WMoS4 (space group Pmma), carriers: electrons; full matrix elements in PBEsol, on HSE06's bands; electron mobility μe (full matrix elements): 34 cm2/V·s
Mg3InB4 (space group P-6m2, no. 187), spin-orbit: if heavy; anisotropic Eliashberg theory in r2SCAN; r2SCAN superconducting critical temperature from the anisotropic Eliashberg equations with any spin–orbit coupling (SOC) correction applied: 9.2 K
PbAs2Te4 (space group C2/c); r2SCAN+rVV10; volume: 32.3 Å³ per atom
Ca3Hf2Ge2Mo3O20 (space group C2/c); hybrid DFT (HSE06); calculated lowest direct bandgap: 4.66 eV; calculated density: 5.80 g/cm3; decomposition energy ΔEd (compound minus competing phases): 36 meV/atom
CaPr2YZn2 (space group P4/mmm); DFT (r2SCAN) (remark: 4f moments left out); maximum magnetic moment on an individual atom: 0.24 μB; magnetization: 0.00 T; absolute spin polarisation at the Fermi level: 0.00 %; energy of the lowest non-ferromagnetic order relative to the ferromagnetic state: -8 meV per magnetic atom
Sc2PdB3C3Bi (space group P-6); DFT (r2SCAN); calculated density: 5.63 g/cm3; decomposition energy ΔEd (compound minus competing phases): 118 meV/atom; energy of cohesion: 6.04 eV atom⁻¹
MoBO3 (space group R-3c, no. 167), temperature: 300, grain: 1000; DFT (r2SCAN); four-phonon scattering fraction for heat-carrying modes at 300 K from the Boltzmann transport equation with r2SCAN: 3.2 %; MFP below which phonons contribute 50% of κ_lat at 300 K (r²SCAN, BTE): 79.2 nm
Y7O6F9 (space group P2/c, no. 13), nonmagnetic calculation; DFT (r2SCAN); calculated density: 5.09 g/cm3; energy of cohesion: 6.68 eV atom⁻¹
CuSi2O5 (space group Pnnm, no. 58), temperature: 300; Boltzmann equation in r2SCAN (remark: without scattering by spins); average lattice thermal conductivity at 300 K from the Boltzmann transport equation with r2SCAN: 5.47 W/(m·K); minimum over directions of the lattice thermal conductivity κl at 300 K from r2SCAN Boltzmann transport: 1.46 W/(m·K); lattice thermal conductivity anisotropy ratio κ_max/κ_min at 300 K (BTE, r2SCAN): 7.57
Cu2CdSiTe4 (space group I-4, no. 82); DFT (r2SCAN); volume: 28.1 Å³ per atom
In6SnO7(OH)7 (space group P1), pH: 7; a Pourbaix diagram (r2SCAN, with tabulated energies of ions and oxides); ΔG_pbx (pH 7, 1.23 V): 0.06 eV atom⁻¹; dissolved plus gaseous atom fraction on an O- and H-free basis (pH = 7, E = 1.23 V): 0.00 %; PBR based on oxygen-containing solid products (pH 7, 1.23 V): 1.5
Hf4NiPt3 (space group Pmm2, no. 25), (112) slab, nonmagnetic calculation; DFT (r2SCAN); surface energy: 1.93 J/m^2